Computed values

α-Ta2C by HSE06 -> volume 13.6 Å³ per atom; vs measured: volume 13.77 Å³/atom (293 K, diffraction)
beta-MnS by LDA -> TO phonon at Γ 464 cm⁻¹
Nb5Si3 [I4/mcm] by r²SCAN0 -> lattice constant a 6.543 Å, lattice constant c 11.843 Å; vs measured: a = 10.018, c = 5.072 Å (W5Si3 type)
α-Ti3AlC2 by SCAN -> bulk modulus 168 GPa; vs measured: bulk modulus 165 GPa (295 K)
PbAlO(BO3) [Pnma] by optB88-vdW, Reuss's bound, as under hydrostatic pressure -> bulk modulus 75 GPa
NaCl-type NaBr by r²SCAN+D4 (remark: without LO-TO splitting) -> highest zone-center phonon 143 cm⁻¹; vs measured: NaBr (Fm-3m): highest zone-centre phonon 135 cm⁻¹ (film, far-infrared transmission)
Cs2CdGe3S8 [P212121] by PBE+D3 -> volume 28.1 Å³ per atom; vs measured: volume 28.32 Å³/atom (293 K, diffraction)
KAg2PS4 [I-42m] by r²SCAN0 -> formation energy -0.67 eV per atom
C14 TiMn2 by MACE-MPA-0 (a learned potential that was trained on PBE), at its own relaxed structure and not DFT's -> formation energy -0.29 eV per atom; vs measured: formation enthalpy -0.3 eV per atom (give or take 0.023, at 298 K, by drop calorimetry)
Nb2CAs MAX phase [P63/mmc] by revPBE -> volume 14.6 Å³ per atom
A15 Mo3Si by LDA -> volume 14.1 Å³ per atom; vs measured: volume 14.61 Å³/atom (diffraction)
GdFeO3 [Pnma] by PET-OMat, harmonic, on a structure that the potential relaxed and DFT didn't (remark: without LO-TO splitting) -> highest zone-center phonon 628 cm⁻¹; vs measured: highest zone-centre phonon 640.5 cm⁻¹ (powder, 80 K, Raman)
La2MgTiO6 [P21/c] by BEEF-vdW -> lattice constant a 5.603 Å, lattice constant b 5.668 Å, lattice constant c 9.719 Å, cell angle β 125.11 degrees; vs measured: a = 5.564 Å (powder XRD, on the paper's own axes)
CsCl-type CsI [Pm-3m] by PBE -> volume 50.8 Å³ per atom; vs measured: volume 47.62 Å³/atom (diffraction)
pyrochlore Y2Ti2O7 [Fd-3m] by PBE -> formation energy -3.33 eV per atom; vs measured: formation enthalpy -3870 kJ/mol (powder, 298.15 K, oxide melt solution calorimetry)
ilmenite NiTiO3 [R-3] by LDA (remark: without LO-TO splitting) -> highest zone-center phonon 659 cm⁻¹; vs measured: highest zone-centre phonon 705 cm⁻¹ (powder, Raman spectroscopy)